compound, space group, method, mean atomic volume [A^3/atom], measured
Tl4RhRu3O14, R-3m, DFT-r2SCAN, 12.1, -
Cd3SiO4F2, #62, DFT-HSE06, 13.8, -
LaGe30MoTe32, R3m, r2SCAN+rVV10, 27.4, -
V5W16MoSnSb, I4mm, DFT-r2SCAN, 16.0, -
BaOs2B2, Fddd, DFT-r2SCAN, 16.1, -
lutetium titanium carbide (Lu3Ti13C8), #166, DFT-r2SCAN, 14.5, -
sodium nickel oxide (Na3Ni2O6), #12, DFT-r2SCAN, 10.7, -
Al2C, R-3m, DFT-r2SCAN, 13.2, -
magnesium molybdenum oxide (MgMoO4), #2, DFT-r2SCAN, 10.9, "MgMoO4 (C2/m): volume 13.23 Å³/atom (293 K, diffraction)"
zirconium nickel nitride (Zr3NiN), #63, DFT-r2SCAN, 16.1, -
silver gallium chromium selenide (Ag2GaCrSe4), #5, r2SCAN+rVV10, 24.1, -
cesium tantalum fluoride (CsTaF6), #148, r2SCAN+rVV10, 17.2, -
NaYP2S6, #2, DFT-r2SCAN, 22.7, -
ZrRhAl2 intermetallic, #63, DFT-r2SCAN, 16.8, -
CeGe7O16, P1, DFT-r2SCAN, 15.8, -
Zr12BC6N5, #164, DFT-PBEsol, 12.5, -
Sc3Si2S, #51, DFT-r2SCAN, 19.5, -
WMnCo2 intermetallic, #225, DFT-r2SCAN, 12.7, -
Mg7Ga8SnSe12S8, #156, HSE06+D3, 21.6, -
Ca3B2N4, #199, DFT-HSE06, 17.6, -
Hf16Zr7Ge8MoO64, #111, DFT-r2SCAN, 10.8, -
HgGeTeO6, #149, r2SCAN+rVV10, 12.2, -
calcium bismuth ruthenium oxide (Ca2BiRu2O7), #36, r2SCAN+rVV10, 12.4, -
radium magnesium arsenide (RaMg2As2), #164, DFT-r2SCAN, 28.2, -
scandium oxide (Sc2O3), #60, DFT-HSE06, 11.2, Sc2O3 (Ia-3): volume 11.92 Å³/atom (diffraction)
Li2MgCdTe2Br2, Pmc21, DFT-r2SCAN, 30.5, -
cesium scandium hafnium telluride (CsSc16Hf6Te36), #10, r2SCAN+rVV10, 33.3, -
NbSiSb, P4/nmm, vdW-DF-cx, 18.1, -
NaSn2Sb2, R3m, r2SCAN+rVV10, 30.6, -
iron oxide (FeO), #2, r2SCAN+U+rVV10, 10.2, "FeO (R-3m): volume 10.07 Å³/atom (8 K, diffraction)"
Be2GaAlSbAsTe2, R3m, r2SCAN+rVV10, 24.1, -
K2Sb4O11, #167, DFT-r2SCAN, 12.3, -